Calculated properties

Q: What does CHGNet 0.3.0 (machine-learned potential) give for monoclinic FLi$_2$MnO$_2$ (Cc) (+1% (001) biaxial strain)?
A: The ΔE vs. the undeformed cell is 0.752 meV per atom and the average in-plane normal stress (+ tensile, − compressive) is 1.287 GPa.

Task: estimate the MACE-MPA-0 (machine-learned potential) result for cubic AuCo$_4$InSe$_8$ (F-43m).
Answer: E$_{form}$ -0.31 eV/atom

Task: estimate the MACE-MPA-0 (machine-learned potential) result for orthorhombic Ba$_2$O$_6$ScTa (Amm2).
Answer: bulk modulus K 125 GPa

Q: What does DFT (PBEsol) give for monoclinic ZrS$_2$ (zirconium disulphide) (P2$_1$/c)?
A: The theoretical minimum direct band gap is 0.848 eV.

Q: What does DFT (PBE) give for cubic CaSO$_4$ (anhydrous calcium sulfate) (F-43m)?
A: The theoretical E$_g$ is 5.05 eV.

Q: What does PBE+D3(BJ) give for cinnabar-type HgSe (P3221)?
A: The bulk modulus K is 29 GPa.
Experiment gives HgSe (zincblende, F-43m) a bulk modulus of 50 GPa.

Task: estimate the DFT (PBEsol) result for trigonal Bi$_3$Ga$_2$In (P3m1) (+1.6% (0001) biaxial strain).
Answer: volume per atom 34.4 A^3/atom

Task: estimate the DFT (PBEsol) result for trigonal ordered MoSe$_{0.25}$Te$_{1.75}$ (P3m1) (remark: doubtful: it includes the strain energy of another functional's geometry).
Answer: E$_{form}$ -0.29 eV/atom

Q: What does DFT (PBE) give for BaCaNI (Pmm2) (at 4 GPa)?
A: The N(E) within ~0.2 eV of E$_F$ is 0.073 states/eV per atom.

Task: estimate the r2SCAN meta-GGA result for A15 Cr$_3$Ir (uniaxially strained by -0.8% along [110]).
Answer: volume per atom 12.2 A^3/atom
In the lab, unstrained Cr3Ir (Pm-3n) shows a volume of 12.85 Å³/atom (diffraction).

Q: What does r2SCAN meta-GGA give for tetragonal InPS$_4$ (I-4)?
A: The theoretical minimum direct band gap is 2.925 eV.
Experiment gives it a band gap of 3.44 eV.

Task: estimate the LDA (VWN) result for cubic TlPbI$_3$ (thallium lead triiodide) (Pm-3m).
Answer: harmonic mean of the directional hole effective masses 0.097 m0

Q: What does r²SCAN+D3(BJ) give for WMo3S4Te4 (Pm) (+1.5% biaxial strain in the (001) plane)?
A: The N(E) within ~0.4 eV of E$_F$ is 0.313 states/eV per atom, the ΔE vs. the undeformed cell is 5.813 meV per atom and the average in-plane normal stress (+ tensile, − compressive) is 2.757 GPa.

Q: What does PET-MAD-S 1.6 (machine-learned potential) give for tetragonal InN$_3$Sc$_2$ (I4/mmm)?
A: The bulk modulus K is 189 GPa.

Task: estimate the DFT (PBEsol) result for Mg3Zn5S8 (Pm).
Answer: volume per atom 20.5 A^3/atom

Task: estimate the vdW-DF result for α-tin(II) oxide (remark: doubtful: it relaxed to a cell whose proportions differ from the given one's by over 8%).
Answer: volume per atom 21.3 A^3/atom
Experiment gives it a volume of 18.13 Å³/atom (296 K, diffraction).

Task: estimate the PET-OMat-S (machine-learned potential) result for tetragonal CoHfNiSi$_2$ (I-4m2) (remark: without LO-TO splitting).
Answer: maximum zone-center phonon frequency (no LO-TO splitting) 508 cm^-1

Task: estimate the r2SCAN meta-GGA result for rhombohedral HfO$_4$Sn (R-3m).
Answer: volume per atom 10.8 A^3/atom

Q: What does MACE-MPA-0+D3(BJ) (machine-learned potential) give for rhombohedral LiNaNbO$_6$Ta (R3) (uniaxial strain ∥ [0001]: +3.6%, transverse dimensions constant)?
A: The ΔE vs. the undeformed cell is 4.701 meV per atom and the uniaxial stress (tension positive) is 3.077 GPa.

Task: estimate the r2SCAN meta-GGA result for orthorhombic Si$_2$Sn (Imm2).
Answer: volume per atom 24.6 A^3/atom

Q: What does r2SCAN meta-GGA give for monoclinic Ge$_2$Si$_4$W$_3$ (Cm) (+1.5% (100) biaxial strain)?
A: The ΔE vs. the undeformed cell is 10.09 meV per atom and the average in-plane normal stress (+ tensile, − compressive) is 7.629 GPa.

Task: estimate the PBE+U result for EuPt2In6Al (I4/mmm).
Answer: a-axis length 4.644 Å and c-axis length 21.87 Å

Q: What does PBE+D3(BJ) give for SnTe2 (Fd-3m)?
A: The N(E) within ~0.4 eV of E$_F$ is 0.641 states/eV per atom.

Q: What does PW91 give for tetragonal VO$_2$ (vanadium(IV) oxide) (P4$_2$/mnm) (keeping the TaO$_2$ lattice)?
A: The net spin moment is 0.33 μB per atom.

Task: estimate the DFT (PBEsol) result for DyFePt4 (P-6m2).
Answer: crystal density 16.06 g cm⁻³, average distance from each atom to its closest neighbor 2.684 Å, a-axis length 5.283 Å, c-axis length 4.272 Å and average first-shell bond length around the Pt site 2.634 Å

Task: estimate the LDA (VWN) result for trigonal Cr$_3$Mo$_4$N$_8$Ti (P3m1) (8 GPa).
Answer: N(E) within ~0.4 eV of E$_F$ 0.546 states/eV per atom

Task: estimate the HSE06 hybrid DFT result for wurtzite gallium monoarsenide (P6$_3$mc).
Answer: theoretical E$_g$ 0.97 eV
Experimentally, GaAs (zincblende, F-43m) has a band gap of 1.42 eV (297 K, earlier measurement quoted from literature).

Q: What does DFT (PBEsol) give for Co3Ag3Sn2 (Pmm2)?
A: The crystal density is 9.965 g cm⁻³, the average distance from each atom to its closest neighbor is 2.635 Å, the a-axis length is 4.515 Å, the unit-cell parameter b is 5.670 Å, the c-axis length is 4.803 Å and the average of the 12 shortest interatomic distances from the Co site is 2.778 Å.

Q: What does r²SCAN+rVV10 give for tetragonal CuSe (cupric selenide) (P4/nmm)?
A: The E$_{form}$ is -0.13 eV/atom.
In the lab, CuSe (P63/mmc) shows a formation enthalpy of -39.6 kJ/mol (at 298 K, by calorimetry).

Q: What does r2SCAN meta-GGA give for monoclinic Ag$_{10}$Cu$_2$SbSn$_3$ (Pm) (uniaxially strained by +0.8% along [010])?
A: The volume per atom is 18.2 A^3/atom.

Task: estimate the DFT (PBEsol) result for HfTi2VS8 (P2/m).
Answer: a-axis length 5.357 Å, unit-cell parameter b 3.366 Å, c-axis length 12.19 Å, crystal density 4.394 g cm⁻³, average distance from each atom to its closest neighbor 2.379 Å and lattice angle β of the conventional cell 90.32 deg

Task: estimate the CHGNet 0.3.0 (machine-learned potential) result for LiZn2InTe4 (I-42m) (at 0.5 GPa).
Answer: volume per atom 31.1 A^3/atom